formula, space group, case, measured, functional, remark, volume [Å³/atom]
hexagonal TiCu, P-6m2, -, TiCu (P4/mmm): volume = 14.08 Å³/atom (diffraction), EAM (force field), doubtful: it relaxed to a cell whose proportions differ from the given one's by over 8%, 15.1
cubic CaIn2, Fd-3m, -, -, PET-OMat-S (machine-learned potential), -, 28.1
rhombohedral ScGa3O6, R3, uniaxial [11-20] strain of +2.25%, -, GGA-PBE, -, 10.6
monoclinic CdMg2ZnS3Se, Cm, -1.2% (001) biaxial strain, -, r²SCAN, -, 23.1
cubic Li6NiCl8, Fm-3m, -, -, MACE-MPA-0 (machine-learned potential), -, 18.2
tetragonal MgHgZn2Te4, P-4m2, uniaxial [100] strain of -0.75%, -, PET-OMat-S (machine-learned potential), -, 32.4
monoclinic Cd4SSe2Te, Cm, -, -, r²SCAN, -, 29.4
cubic Ag3Sb, Pm-3m, pressurized to 20 GPa, Ag3Sb (Pmm2) at ambient pressure: volume = 18.69 Å³/atom (diffraction), PET-OMat-S (machine-learned potential), -, 16.7
rhombohedral ZnSiN2, R3m, -, -, PET-MAD-S 1.6 (machine-learned potential), -, 10.4
trigonal W2SSe3, P-3m1, -, -, PBE+D3(BJ), -, 19.2
trigonal HgZn2SeTe2, P3m1, -, -, r²SCAN, -, 28.9
orthorhombic HfTi3O8, Cmmm, +0.5% (001) biaxial strain, -, SevenNet-l3i5 (machine-learned potential), -, 11.3
Mg6ZnSe7, R-3m, -, -, GGA-PBEsol, -, 20.0
tetragonal Sr2ZrTiO6, I4/m, -, -, PET-MAD-S 1.6 (machine-learned potential), -, 12.9
epsilon-HfH2, I4/mmm, -, volume = 8.77 Å³/atom (diffraction), GGA-PBEsol, -, 8.4
rhombohedral Zr3Si3N8, R3, uniaxial [0001] strain of +0.5%, -, MACE-MPA-0+D3(BJ) (machine-learned potential), -, 11.6